gallium aluminum nitride GaAl2N3 [P63mc], -0.5% isotropic strain within the (0001) plane by GLLB-SC -> calculated min. direct gap 5.106 eV; vs observed: GaAl2N3 (alloy, P63mc): band gap 4.87 eV (film, optical transmittance and reflectance)
beryllium zinc telluride BeZn3Te4 [P3m1] by HSE06 -> calculated min. direct gap 2.525 eV
sodium thallium selenide NaTlSe2 [R3m], at the lattice parameters of NaInSe2 by LDA (remark: doubtful: the gap is so narrow that the bands may be crossed or inverted) -> calculated min. direct gap 0.100 eV
GeTe2 (germanium ditelluride) [Fdd2] by B3LYP -> calculated min. direct gap 1.775 eV
ordered Ga0.2Al0.8N [Imm2], -0.5% uniaxial strain parallel to [100] by HSE06 -> calculated min. direct gap 4.421 eV
K2LuGaO4 [P2/m], on the lattice of K2LuInO4 by DD-RSH-CAM -> calculated min. direct gap 5.327 eV
Mg2Cd2HgSeTe4 [Cm], -2% isotropic strain within the (010) plane by LDA -> calculated min. direct gap 0.573 eV
ordered In0.5Al0.5P [P3m1], -2.25% [0001] uniaxial strain, lateral dimensions fixed by MS2 -> calculated min. direct gap 2.070 eV; vs observed: In0.5Al0.5P (alloy, F-43m): smallest direct gap 2.61 eV (film, 6e+17 carriers per cm³, p-type cladding layer in laser structure, photoreflectance)
In2GaTeSe2 [P3m1], +1.6% [11-20] uniaxial strain, lateral dimensions fixed by HSE06+D3(BJ) -> calculated min. direct gap 0.705 eV
Ca2ZnTe2S [Immm] by WC -> calculated min. direct gap 1.594 eV
Li2MgZnBi2 [P-4m2] by LC-ωPBE -> calculated min. direct gap 4.302 eV
ordered CdSe0.25Te0.75 [Pm], (001) biaxial strain, ε∥ = -1.5%, ε⊥ = 0 by vdW-DF3-opt1 -> calculated min. direct gap 0.330 eV